First-principles data

formula & space group & case & theory & remark & result & measured \\
\hline
rock-salt indium(III) arsenide & Fm-3m & Bi$_{\mathrm{As}}$, 1 out of 16 & r2SCAN+SOC & doubtful & average DOS within approximately ±0.4 eV of the Fermi level 0.498 states/eV per atom & - \\
YAgIn$_5$ & P4/mmm & Al$_{\mathrm{In}}$ (12-fold site), with 10% aluminum & optPBE-vdW & - & average DOS within approximately ±0.4 eV of the Fermi level 0.416 states/eV per atom & - \\
FeSi-type PdGa & - & - & r2SCAN meta-GGA & - & lattice parameter a 4.904 Å; calculated density 9.923 g/cm3; average nearest-neighbor distance 2.542 Å; minimum distance between any two atoms 2.542 Å & a = 4.897 Å (295 K, Guinier powder X-ray diffraction) \\
A15 Nb3Al & Pm-3n & Pd substituting for Al, 1 in 16 & DFT (PBEsol) & - & ΔE$_{sub}$ -0.31 eV & - \\
Cu$_6$V$_2$S$_4$Te$_3$Se & Cm & - & PET-MAD-S 1.6 (machine-learned potential) & - & incompressibility 42 GPa & - \\
TiRu3Al2 & Cmmm & - & r2SCAN+rVV10 & - & heat of formation -0.79 eV atom⁻¹ & - \\
Ba$_4$SeTe$_3$ & Pmmm & Bi$_{\mathrm{Te}}$ (site 2 of 2), 1 out of 12 & DFT (PBEsol) & - & net spin magnetic moment per cell 1 μ_B; largest on-site spin moment 0.453 μ_B & - \\
AgCu$_5$ & Amm2 & (010) face, thickness t = 6.6 Å & HISS & - & workfunction 4.19 eV & - \\
Ga6P2As3Sb & Cm & (010) surface, 12.0 Å film & MACE-MPA-0 (machine-learned potential) & - & surface formation energy 0.53 J/m² & - \\
AuCu2In4 & C2/m & (100) surface, 10.7 Å film & mBEEF & - & computed bandgap energy 0.00 eV & - \\
Na$_2$Li$_2$PbSb$_2$ & R-3m & (10-11) face, thickness t = 8.4 Å & HISS+SOC & - & computed direct band gap 0.832 eV & - \\
MnCoPtGa & F-43m & (110) surface, 4.2 Å film & r2SCAN meta-GGA & - & net magnetization 1.43 μB per atom & - \\